Calculated properties

| compound | symmetry | case | functional | remark | calculated energy gap [eV] | measured |
|---|---|---|---|---|---|---|
| gamma-Si3N4 | Fd-3m | on the r2SCAN structure | LC-ωPBE | - | 10.15 | band gap 5.05 eV |
| monoclinic HfO2 | P21/c | - | B3LYP | - | 6.02 | band gap 5.7 eV (monoclinic) |
| monoclinic GaTe | C2/m | on the r2SCAN+rVV10 structure | HLE17 | - | 1.37 | band gap 1.66 eV (layered, 300 K) |
| KNb3O8 | Cmcm | on the r2SCAN structure | r²SCAN0 | - | 5.21 | optical gap 3.06 eV (solid-state synthesis, photocatalyst powder) |
| hexagonal Hg<sub>3</sub>AsS<sub>4</sub>Cl | P6<sub>3</sub>mc | with r2SCAN cell and atomic positions | G0W0@r²SCAN | - | 2.68 | optical gap 2.41 eV (taken as an indirect gap, at room temperature, from a Tauc plot of absorption, on a single crystal) |
| tetragonal RbH<sub>2</sub>PO<sub>4</sub> | I-42d | - | optB88-vdW | - | 5.54 | - |
| 1T-ZrS<sub>2</sub> | P-3m1 | - | HSE06+D3 | - | 1.38 | band gap 1.82 eV |
| CsTbCdSe3 | Cmcm | on the r2SCAN+rVV10 structure | r²SCAN0 | 4f levels left out | 4.03 | band gap 2.67 eV (single crystal, (010) face) |
| β-GaS | P63/mmc | on the r2SCAN+rVV10 structure | HSE06 | - | 2.33 | band gap 2.5 eV |
| orthorhombic Rb<sub>4</sub>Ge(P<sub>2</sub>Se<sub>6</sub>)<sub>2</sub> | Pca2<sub>1</sub> | geometry from r2SCAN plus rVV10 nonlocal correlation | G0W0@HSE06 | - | 3.00 | Rb4Ge(P2Se6)2 (orthorhombic): band gap 2.0 eV |
| orthorhombic CaSnO<sub>3</sub> | Pnma | - | B3LYP | - | 4.22 | optical gap 4.44 eV (at an unstated temperature) |
| cubic Gd<sub>3</sub>Ga<sub>5</sub>O<sub>12</sub> | Ia-3d | - | HSEsol | - | 5.23 | band gap 5.66 eV (single crystal, spectroscopic ellipsometry and transmittance) |